| Formula | Symmetry | System | lab value | Method | Remark | Calculated E$_{gap}$ [eV] |
|---|---|---|---|---|---|---|
| GaBP$_2$ | R3m | +4.5% strain applied along the [11$\bar{2}$0] axis | - | DFT-PBEsol | doubtful: the gap is so narrow that the bands may be crossed or inverted | 0.03 |
| 2H-SiC | P63mc | +2.4% uniaxial strain along [0001], other dimensions held | unstrained SiC (2H, P63mc): band gap 3.2 eV | DFT-r2SCAN | - | 2.54 |
| gold (Au) | - | under biaxial strain of -2% in the (001) plane | unstrained Au (Fm-3m): band gap 0 eV (a metal, no gap) | DFT-PBEsol | - | 0.00 |
| zinc-blende ZnS | F-43m | - | band gap 3.7 eV (zincblende, 300 K) | PBE+D3(BJ) | - | 2.16 |
| potassium magnesium hydride (KMgH$_3$) | Pm$\bar{3}$m | - | - | SCAN | - | 3.15 |
| hexagonal Ag2O | P-3m1 | on the lattice of Ag2F | Ag2O (Pn-3m): band gap 1.46 eV (p-type) | DFT-PBE | - | 0.00 |
| Ga$_2$AlP$_2$N | I$\bar{4}$m2 | - | - | revTPSS | - | 0.68 |
| YAuO$_2$ | P6$_3$/mmc | - | - | DFT-HSE06 | - | 3.29 |
| B1 zinc oxide | - | external pressure of 6 GPa | ZnO (phase not stated) at ambient pressure: band gap 3.2 eV (near room temperature) | DFT-PBEsol | doubtful | 0.95 |
| CdZn2S2Te | P3m1 | - | - | DFT-PBEsol | - | 0.22 |
| Na3As-type sodium antimonide | - | +2% equibiaxial strain in (0001), other strain components zero | unstrained Na3Sb (α, P63/mmc): band gap 1.1 eV | GW (G0W0@PBE) | - | 0.85 |
| Ca$_3$PCl$_3$ | Pm$\bar{3}$m | +3% equibiaxial strain in (001), other strain components zero | - | DFT-PBEsol | - | 1.74 |
| CuAu-ordered GaP$_{0.5}$As$_{0.5}$ | - | under biaxial strain of +1.5% in the (001) plane | unstrained GaP0.5As0.5 (alloy, F-43m): band gap 2.0 eV (300 K) | DFT-PBEsol | - | 0.84 |
| NaInSe$_2$ | R$\bar{3}$m | external pressure of 1 GPa | - | HSE06@PBE | - | 1.81 |
| wurtzite boron phosphide | - | - | BP (zinc blende, F-43m): band gap 1.97 eV (single crystal, 298 K, indirect, electroluminescence) | r2SCAN+rVV10 | - | 1.12 |
| YScAlN$_3$ | P3m1 | under biaxial strain of -1% in the (0001) plane | - | HSEsol | - | 1.22 |